[DFT-HSE06] ZnMg6S7 [R-3m]: calculated smallest direct gap = 3.333 eV
[HSE06@PBE] Ruddlesden-Popper SnSr2O4 [I4/mmm], biaxial ε_∥ = -0.8%, (110) plane: calculated smallest direct gap = 4.960 eV; vs expt.: unstrained SnSr2O4 (Cmce): optical gap = 4.6 eV (roughly, at an unstated temperature, by optical absorption)